Simulation summary

crystal & space group & system & experiment & theory & remark & result \\
\hline
Ag1 Cu3 Nb2 & P3m1 & - & - & DFT (PBEsol) & - & density of states within about 0.2 eV of the Fermi level 0.624 states/eV per atom \\
Ag4 Li2 Pb1 Zn1 & R$\bar{3}$m & -3.6% (0001) biaxial strain & - & DFT (PBE) & - & volume 17.4 Å³/atom \\
orthorhombic zinc silicon nitride & - & ε_[010] = -1.5%, uniaxial & - & PBE+D3(BJ) & - & volume 10.2 Å³/atom \\
ferroelectric orthorhombic zirconia & - & ε_[010] = +1.5%, uniaxial & unstrained ZrO2 (monoclinic, P21/c): smallest direct gap = 5.3 eV (electron energy loss spectroscopy) & DFT (PBE) & - & calculated smallest direct gap 3.986 eV \\
ordered WS$_{0.5}$Se$_{1.5}$ & - & 2D sheet & - & DFT (LDA) & - & calculated band gap 1.67 eV \\
Ge1 Hf1 Rh1 & P$\bar{6}$2m & - & - & DFT (PBEsol) & - & density of states within about 0.2 eV of the Fermi level 0.662 states/eV per atom \\
L12 PtNi3 & Pm-3m & - & - & DFT (PBEsol) & - & elastic constant C44 141.5 GPa; largest spin moment on one atom 0.681 μB \\
Cd1 Mn1 O3 & I4/mcm & - & - & DFT (r2SCAN) & - & largest spin moment on one atom 2.766 μB \\
Co1 S4 Sb2 & - & 2D sheet & - & DFT (PBE) & - & net moment 0.14 μB/atom \\
C5 In3 Rb1 & Amm2 & - & - & DFT (PBEsol) & - & energy of formation 0.87 eV/atom \\
As2 Bi1 Cd3 P1 & P$\bar{6}$m2 & - & - & DFT (r2SCAN) & - & density of states within about 0.2 eV of the Fermi level 0.156 states/eV per atom \\
C3 Si2 & R3m & - & - & MACE-MPA-0 (machine-learned potential) & without LO-TO splitting & top optical phonon 947 cm-1 \\
ordered Mg$_{0.25}$Zn$_{0.75}$O & P3m1 & - & - & WC & - & hole mass (harmonic mean over directions) 0.626 m_e \\
CaHg5 & P6/mmm & - & - & DFT (PBEsol) & without LO-TO splitting & top optical phonon 157 cm-1 \\
ordered RuGe$_{0.25}$Si$_{0.75}$ & R3 & - & - & PET-OMat-S (machine-learned potential) & - & shear modulus (Hill average) 82.38 GPa; Young's modulus (Hill average) 215.4 GPa; elastic constant C11 318.6 GPa; elastic constant C12 132.8 GPa; elastic constant C13 109.5 GPa; elastic constant C33 334.7 GPa \\
Br1 N1 Sn1 & - & 2D sheet & - & DFT (PBE) & - & ionization energy 6.32 eV \\
delafossite copper indium oxide & R$\bar{3}$m & - & volume = 13.60 Å³/atom (diffraction) & DFT (PBEsol) & - & volume 13.7 Å³/atom \\
S1 Sb6 Te8 & - & 2D sheet, +2.4% in-plane biaxial strain & - & DFT (PBE) & - & electron affinity 4.62 eV \\
Bi3SbS6 & - & sheet & - & DFT (PBE) & doubtful: it includes the strain energy of another functional's geometry & energy of formation -0.31 eV/atom \\
Al1 In1 O3 & R32 & - & - & MACE-MPA-0 (machine-learned potential) & without LO-TO splitting & top optical phonon 654 cm-1 \\
ordered LiTa$_{0.5}$Nb$_{0.5}$O$_{3}$ & R3 & R3 atomic arrangement with 50% mixed pairs & - & r2SCAN+rVV10 & doubtful: it includes the strain energy of another functional's geometry & energy relative to the R3 order with 70% unlike pairs 134.7 meV/atom \\
Ge2 N4 Si1 & P2$_{1}$/m & +1.6% (001) biaxial strain & - & HSE06@PBE & - & calculated smallest direct gap 4.516 eV \\
Al1 As2 Tl1 & P4/mmm & - & - & DFT (PBE) & - & energy of formation 0.05 eV/atom \\
dicobalt boride & I4/mcm & - & a = 5.016, c = 4.221 Å (C16 type) & DFT (LDA) & doubtful & lattice constant c 4.111 Å \\
TaNb2VN4 & R3m & - & - & PET-OMat-S (machine-learned potential) & - & lowest optical phonon at the zone centre (negative if imaginary) 84.28 cm⁻¹ \\
Cd5 S6 Zn1 & P3m1 & - & - & DFT (PBEsol) & - & volume 23.8 Å³/atom \\
fluorite-type Al$_{2}$Cu & Fm$\bar{3}$m & - & - & DFT (r2SCAN) & - & density of states within about 0.2 eV of the Fermi level 0.270 states/eV per atom; mean Fermi velocity 11.88 10⁵ m/s \\
zirconium nitride bromide & - & 2D sheet & - & HSE06@PBE & - & calculated smallest direct gap 3.284 eV \\
hcp rhenium & P6$_{3}$/mmc & +3% biaxial strain in (11$\bar{2}$0), no Poisson relaxation & unstrained Re (P63/mmc): band gap = 0 eV (a metal, no gap) & DFT (PBE) & - & calculated band gap 0.00 eV \\
MoSSe & P-3m1 & - & - & MACE-MPA-0+D3(BJ) (machine-learned potential) & - & bulk modulus 69 GPa \\
body-centered cubic tungsten & - & - & C44 = 151.4 GPa (single crystal), Poisson's ratio = 0.28 (bcc), longitudinal speed of sound = 5410 m/s, or 5.41 km/s, transverse speed of sound = 2.9 km/s, Debye temperature = 315 K (bcc, calorimetric) & AM05 & - & elastic constant C44 158.1 GPa; Poisson's ratio (Hill average) 0.292; longitudinal speed of sound in a polycrystal 5.337 km/s; transverse speed of sound in a polycrystal 2.890 km/s; elastic Debye temperature 383.3 K \\
Ca2NiB2O6 & P21/c & - & - & PBE+U & - & net moment 0.18 μB/atom \\